Simulation summary

Q: What does HSE06 (partly with r²SCAN force constants) + T-matrix and Boltzmann transport give for Au on the Si site in 4H-SiC (4H polytype, hexagonal (h) Si site, charge -1, 2 unpaired electrons, no free-carrier scattering, 1e20 defects/cm³) (remark: the same calculation in r2SCAN missed its lab check on dopants that give free carriers; leaves out scattering by the defect's spin or reorientation; from a small supercell, whose images affect the defect strongly; the force constants are rough)?
A: The average defect scattering rate of 2 THz phonons from mass contrast alone is 4.3 ns⁻¹, the average defect scattering rate of 3 THz phonons from mass contrast alone is 56 ns⁻¹, the average defect scattering rate of 4 THz phonons from mass contrast alone is 770 ns⁻¹, the average defect scattering rate of 6 THz phonons from mass contrast alone is 130 ns⁻¹, the average defect scattering rate of 8 THz phonons from mass contrast alone is 63 ns⁻¹ and the average defect scattering rate of 12 THz phonons from mass contrast alone is 69 ns⁻¹.

Task: estimate the r²SCAN-D4//ωB97X-D3(BJ) result for the gas-phase dissociative electron attachment e⁻ + MoF4(NH2) → MoF4 + NH2⁻ (remark: not checked against measurements).
Answer: thermodynamic threshold energy at 0 K 2.61 eV

Task: estimate the r2SCAN result for the polar Pca2₁ phase of ZrO2 with 3.12 cat.% Sc and F on 1.56% of anion sites (stress-free, one quasi-random Zr31ScO63F cell, single domain, axis 1 the long one and 3 along the polarization as counted from fluorite) (remark: not checked against measurements).
Answer: stress-form piezoelectric constant (e33) -1.41 C m⁻², stress-form piezoelectric constant (e31) -1.89 C m⁻², stress-form piezoelectric constant (e32) -1.85 C m⁻², stress-form piezoelectric constant (e15) -0.31 C m⁻² and stress-form piezoelectric constant (e24) 0.70 C m⁻²

Task: estimate the r2SCAN result for Cl at the Ir Σ3 (112)[1-10] symmetric tilt GB (fcc) (one solute atom per 0.72 nm²) (remark: not checked against measurements).
Answer: ΔE_seg,FS from substitutional bulk Ir, solute in as-cleaved position, negative if bound -5.38 eV

Q: What does r²SCAN+rVV10 give for the reaction O-H* + Hf(MeCp)2Me(OMe) → O-Hf(MeCp)2Me* + MeOH (Hf(MeCp)2Me(OMe) = methoxo(methyl)bis(methylcyclopentadienyl)hafnium) on amorphous SiO2 with 4.1 OH per nm² (1.45 nm² cell) (remark: one patch of a glass that a learned potential made; the reference surface relaxed to a lower form; the slab has a lower form)?
A: The QTAIM charge of the reacting H atom at the transition state is 0.64 e and the QTAIM charge of the reacting Hf atom at the transition state is 2.24 e.

Q: What does r²SCAN+rVV10 give for a C atom (bonded to H and 2 C; one of 2 alike) of intact adsorbed HfCp(NMe2)3 on bare TiSi2 (001) substrate (C54 phase) (coverage 0.64 per nm²) (remark: the thin slab distorts; the surface is metastable, as it has a lower form; partly dissociated, with a bond stretched by over 18%)?
A: The length of the C–H bond is 1.08 Å, the smallest bond length d(C–C) is 1.40 Å, the largest bond length d(C–C) is 1.42 Å and the height above the topmost non-hydrogen atom of the adsorbate-free surface is 3.0 Å.

Q: What does r²SCAN+rVV10 give for one Xe atom in borophosphosilicate glass with three B and two P to 14 Si (modelled as Si28B6P4O75) (at one cell's lowest site, centred 2.95 Å from the nearest atom of the undisturbed glass, closest contact Xe to O 3.20 Å, at rest) (remark: the glass is a bond-switching model)?
A: The highest harmonic normal-mode frequency of the gas species with the glass network fixed is 80 cm^-1, the 2nd highest harmonic vibrational wavenumber of the guest in the rigid glass is 50 cm^-1 and the 3rd highest harmonic frequency from the guest-only partial Hessian is 30 cm^-1.

Q: What does r²SCAN+rVV10 give for a free-standing (100) film of 6 cation layers cut from monoclinic (P21/c) Hf0.5Zr0.5O2 (Hf and Zr in alternate planes, at +3% biaxial strain, bare) (remark: this method missed its lab check)?
A: The deviation of the cation interplanar spacing d_1,2 from its bulk value (planes indexed from the surface, averaged over the two film surfaces) is -2.3 %, the deviation of the cation interplanar spacing d_2,3 from its bulk value (planes indexed from the surface, averaged over the two film surfaces) is 0.2 % and the deviation of the cation interplanar spacing d_3,4 from its bulk value (planes indexed from the surface, averaged over the two film surfaces) is -0.3 %.

Task: estimate the harmonic transition-state theory on r²SCAN+rVV10//rev-vdW-DF2 result for the dissociation of adsorbed IrF5 into adsorbed IrF4 and F on the Al/Ir-terminated IrAl(110) surface (remark: the same calculation in rev-vdW-DF2 missed its lab check on barriers).
Answer: log10(kf/s⁻¹) at 200 °C 9.6, log10(kf/s⁻¹) at 300 °C 10.2, log10(kf/s⁻¹) at 400 °C 10.6 and log10 of the backward rate constant in site⁻¹ s⁻¹ at 300 °C and unit coverages -0.4

Task: estimate the scalar-relativistic ωB97M-V result for a neutral Pt atom interacting with a neutral Pb atom in vacuum (lowest electronic state found, relative to the separate atoms) (remark: not checked against measurements).
Answer: interaction energy at a separation of 0.45 Å 8292.0 eV, interaction energy at a separation of 0.5 Å 5769.3 eV, interaction energy at a separation of 0.6 Å 3034.1 eV, interaction energy at a separation of 0.7 Å 1714.8 eV, interaction energy at a separation of 0.8 Å 1010.6 eV and interaction energy at a separation of 0.9 Å 616.5 eV

Q: What does CCSD(T)//ωB97X-D3(BJ) give for the gas-phase dissociative electron attachment e⁻ + LaI2(OH) → LaI2 + OH⁻ (remark: not checked against measurements)?
A: The thermodynamic threshold energy at 0 K is 3.82 eV.

Q: What does B2GP-PLYP-D3(BJ)//ωB97X-D3(BJ) give for the gas-phase dissociative electron attachment e⁻ + GaH3(NHMe2) → GaH2(NHMe2)⁻ (as loosely held pieces) + H (remark: not checked against measurements)?
A: The thermodynamic threshold energy at 0 K is 3.04 eV.

Task: estimate the ωB97M-V//PBE0-D3(BJ) result for gaseous GeBr2.
Answer: spin multiplicity 2S+1 of the electronic ground state 1

Q: What does HSE06 ΔSCF give for an O atom (bonded to 3 Hf at 1.96 to 2.11 Å; 5.3 Å into the amorphous HfO2 from the interface) in a stack of amorphous HfO2 capped with amorphous La2O3 (remark: atoms' shifts narrowly missed their lab check; one small model of the interface; includes this model's interface dipole)?
A: The ΔEB(O 1s) referenced to the average line position inside the a-La2O3 layer is 1.72 eV.

Task: estimate the r2SCAN result for Rh on Hf's site in monoclinic HfO2 in P21/c (net spin 3 μB at charge +2 and 2 μB at charge +1) (remark: the same atoms are lower as another defect; the spin is unsure; one charge would lose its carrier to a band; the host itself traps this carrier about as well; this method missed its lab check).
Answer: charge-state transition level (2+/+) referenced to the VBM -0.12 eV and charge-state transition level (2+/+) under the CBM 4.71 eV

Task: estimate the r2SCAN result for the [1-210](10-18) symmetric tilt GB (tilt axis, then GB plane) in hcp Ru (remark: this method missed its lab check).
Answer: GBE 1.726 J m⁻² and excess volume per unit interface area 0.18 Å

Task: estimate the HSE06 + transition-state theory with r²SCAN prefactors result for H_i defect in amorphous Ga-Zn oxide, cation ratio Ga:Zn = 1:2 (remark: a learned potential made the glass; the activation energy is too high, to judge by measurements).
Answer: σ(Ea) of the defect diffusivity across samples, q = +1, T = 100–400 °C 0.11 eV

Q: What does r2SCAN give for an O atom (bonded to 1 Ga and 3 Zn; 3.46 Å from the defect) at an O vacancy holding two H (charge +2; as one H on metal and a hydroxyl; the missing O was bonded to 2 In and 1 Zn; nearest metals In at 2.1 Å, Zn at 2.1 Å, In at 2.2 Å, Ga at 2.9 Å and Zn at 3.4 Å) in melt-quenched amorphous InGaZnO4 (quench rate 3 K/ps) (remark: not checked against measurements; a learned potential made the glass; without the cell's charged background, about 0.2 eV higher per unit of positive charge; with the core hole its sign may differ)?
A: The initial-state O 1s binding energy relative to the average for oxygen in the defect-free film is 0.20 eV and the initial-state ΔBE(O 1s) vs. the same atom without the defect is -0.10 eV.

Task: estimate the r²SCAN+rVV10 result for O vacancy in the vicinity of the a-InGaZnO4/a-Al2O3 interface (0.4 Å into the amorphous Al2O3 from interface 2, total charge 0, reaction: the O vacancy + H2 → 2 H on its cations) (remark: one path at one site in one model; the H2 is bound to the site; not checked against measurements).
Answer: energy at the top of the minimum-energy path relative to the unreacted neutral site and isolated H2 1.20 eV and energy of the final state with respect to the neutral site plus free H2 0.21 eV

Task: estimate the DD-RSH-CAM result for interstitial Mn in β-Ga2O3 in C2/m (remark: a lower state may be missing; a further charge may be stable; this method missed its lab check).
Answer: minimum stable charge q_min 0.00 e

Q: What does r²SCAN on HSE06 geometries give for a vacancy–vacancy defect pair (V(O)–V(O)) in zircon-type HfSiO4 (charge -3, spin 1/2, about C1 symmetry, nucleus: O with 1 Si at 1.71 Å and 2 Hf at 2.08 to 2.17 Å, 3.76 Å from the atom with the most spin)?
A: The N↑ − N↓ in the atom's Voronoi cell is 0.021 electrons.

Task: estimate the LAK on r²SCAN geometries result for an In atom (bonded to 5 O at 2.08 to 2.20 Å) in amorphous multicomponent oxide with In, Ga and Zn cations in a mole ratio of 1:2:1 (defect-free, quenched sample 3) (remark: such values missed their lab check, which had only other elements; a learned potential made the glass; the sign means little, as η is near 1).
Answer: ¹¹⁵In NMR quadrupolar coupling parameter C_Q 169 MHz

Q: What does HSE06 on r²SCAN geometries give for a metal with a share of the trapped electrons at an O vacancy holding one H (charge -1; with two electrons trapped on metals) in amorphous multicomponent oxide with In, Ga and Zn cations in a mole ratio of 5:1:6 (remark: such values missed their lab check; a learned potential made the glass; most sites may ionize in a larger cell; most sites are probably less stable than at charge +1)?
A: The zinc-67 quadrupolar coupling magnitude C_Q averaged across 5 sites where the atom is zinc is 13.7 MHz, the unsigned ⁶⁷Zn QCC (C_Q), min. over 5 Zn sites is 7.8 MHz, the maximum magnitude of the ⁶⁷Zn quadrupolar coupling constant C_Q over 5 sites where that atom is Zn is 19.7 MHz and the 1σ variation over 5 Zn sites in the unsigned ⁶⁷Zn NMR quadrupolar coupling C_Q is 5.0 MHz.

Measurements on CoSi2 (Fm-3m) find a work function of 4.77 eV (photoemission in ultrahigh vacuum).
Task: estimate the r²SCAN+rVV10//rev-vdW-DF2 result for the (111) face of CoSi2 in Fm-3m (outer planes as cut: Si/Co/Si/Si at depths of 0.0/0.8/1.5/3.1 Å) (remark: not checked against measurements).
Answer: work function Φ 5.3 eV

Q: What does optB88-vdW//rev-vdW-DF2 give for the reaction BH2Br* → BH2* + Br* on W(110) (remark: the same calculation in rev-vdW-DF2 missed its lab check)?
A: The barrier height from the adsorbed reactant to the transition state is 0.04 eV and the TS energy vs. gas-phase reactant is -2.87 eV.

Task: estimate the r2SCAN result for Cl substituting for Cu at the coincidence interface of Al-terminated θ-CuAl2(001) with Ti(0001) (substituting on the most open Cu site, one solute atom per 1.08 nm², matched at 3:15 surface cells, rotated by 15°, Ti strained by 0.1% and -3.6%) (remark: not checked against measurements; an idealized interface, with no sites tried inside the Ti; the partner has distorted; the host has moments that may be an artifact; the interface was relaxed in a higher electronic state; the solute relaxes over 1 Å off that site).
Answer: solute binding energy relative to a substitutional site in bulk CuAl2, negative if bound -1.97 eV

Task: estimate the r²SCAN+rVV10 on rescaled rev-vdW-DF2 geometries result for a single Cu-for-Ni substitution in the outermost atomic layer of the Ni-terminated (100) facet of δ-Ni2Si (axes b < a < c) (remark: the same calculation in rev-vdW-DF2 missed its lab check on pure metals; the clean slab may be magnetic).
Answer: Cu_Ni defect formation energy (μ_Cu from solid Cu, μ_Ni from ferromagnetic bulk Ni) 0.10 eV

Task: estimate the optB88-vdW//rev-vdW-DF2 result for CH3CH2CH2C(ads) → CH3CH2CHC(ads) + H(ads) on Al-terminated Al3Ti(110) (remark: not checked against measurements).
Answer: reaction energy at infinite separation of the adsorbed species 0.28 eV

Q: What does harmonic transition-state theory on r²SCAN+rVV10//rev-vdW-DF2 give for the reaction CH3C(O)NCH2* + O* → CH3C(O)NCH* + OH* on Cu(111) (remark: the same calculation in rev-vdW-DF2 missed its lab check on barriers)?
A: The 200 °C forward rate constant per site at unit coverages, log10(k/s⁻¹) is 3.1, the 300 °C forward rate constant per site at unit coverages, log10(k/s⁻¹) is 4.9, the 400 °C forward rate constant per site at unit coverages, log10(k/s⁻¹) is 6.2 and the log10 of the backward rate constant in site⁻¹ s⁻¹ at 300 °C and unit coverages is 5.4.

Task: estimate the PBEsol ΔSCF on r²SCAN+rVV10 geometries result for a Ga atom (bonded to 3 C, and to N of the surface) of intact adsorbed GaMe3 on bare TiN(100) (coverage 0.86 per nm²) (remark: not checked against measurements; the hole is probably overscreened in this small cell).
Answer: core-level Ga 2p3/2 binding-energy shift (relative to Ga bonded to 3 C in gaseous GaMe3, after adding the adsorbate-free surface's work function) -2.94 eV

Q: What does r²SCAN with semicore states give for an In atom (bonded to 5 O at 2.02 to 2.30 Å) in amorphous multicomponent oxide with In, Ga and Zn cations in a mole ratio of 3:1:1 (defect-free, quenched sample 3) (remark: such values missed their lab check, which had only other elements; a learned potential made the glass; the sign means little, as η is near 1)?
A: The ¹¹⁵In NMR quadrupolar coupling parameter C_Q is 382 MHz.

Q: What does r2SCAN give for an O atom (bonded to 1 In and 3 Ga at 1.88 to 2.33 Å) in amorphous In-Ga oxide (In:Ga = 1:1) (defect-free, quenched sample 4) (remark: such values missed their lab check; a learned potential made the glass; the sign means little, as η is near 1)?
A: The ¹⁷O C_Q is -3.20 MHz and the electric-field-gradient (EFG) asymmetry η is 0.98.